DFT results

compound & space group & system & method & result & measured \\
\hline
ordered In₀.₅Ga₀.₅N & P-4m2 & - & PBE0 & calculated smallest direct gap 1.983 eV & In0.5Ga0.5N (alloy, wurtzite, P63mc): band gap = 1.75 eV (film, 295 K, optical absorption) \\
zinc-blende aluminum phosphide & - & P = 6 GPa & HSE06 & calculated band gap 2.19 eV & AlP (F-43m) at ambient pressure: band gap = 2.49 eV \\
C2 Si1 W1 & P3m1 & - & PBEsol & resistivity times mean free path, ρλ (mean over directions) 17.24 10⁻¹⁶ Ω m²; resistivity times mean free path, ρλ (in the basal plane) 16.95 10⁻¹⁶ Ω m²; resistivity times mean free path, ρλ (along c) 17.84 10⁻¹⁶ Ω m²; Poisson's ratio (Hill average) 0.295; longitudinal speed of sound in a polycrystal 6.713 km/s; transverse speed of sound in a polycrystal 3.618 km/s & - \\
Ag1 Sc1 Se2 & P-3m1 & biaxially strained by +1.5% in the (0001) plane & LDA & hole mass (harmonic mean over directions) 0.232 m_e & - \\
2H-zinc selenide & - & - & PBEsol & density 5.345 g/cm³; mean distance to the nearest neighbour 2.441 Å; lattice constant a 3.980 Å; lattice constant c 6.540 Å; mean distance from the Zn site to its 4 nearest neighbours 2.442 Å & density = 5.266 g/cm³ (wurtzite), a = 3.996 Å (wurtzite, 298 K) \\
Be1 S2 Zn1 & P-4m2 & - & PBEsol & lowest optical phonon at the zone centre (negative if imaginary) 142.5 cm⁻¹ & - \\
ordered Ge₀.₅Si₀.₅C & P-6m2 & -1% axial strain in the [1-100] direction & r2SCAN+D3(BJ) & hole mass (harmonic mean over directions) 0.541 m_e; energy relative to the unstrained cell 2.320 meV/atom; uniaxial stress, positive in tension -4.533 GPa & - \\
LiI (lithium iodide) & Fm-3m & - & PET-OMAD-S (machine-learned potential) & bulk modulus 22 GPa & bulk modulus = 17.1 GPa (ultrasonics) \\
orthorhombic osmium diboride & Pmmn & - & PBEsol & energy of formation -0.23 eV/atom & - \\
alpha-GeTe & R3m & +2% biaxial strain in the (0001) plane & PBE & energy relative to the unstrained cell 5.637 meV/atom; mean in-plane stress, positive in tension 1.675 GPa & - \\
B2 MgLa & Pm-3m & - & AM05+SOC & density of states within about 0.2 eV of the Fermi level 0.996 states/eV per atom; mean Fermi velocity 3.658 10⁵ m/s & - \\
rock-salt calcium telluride & - & - & GW (G0W0@PBE) & calculated smallest direct gap 3.921 eV & - \\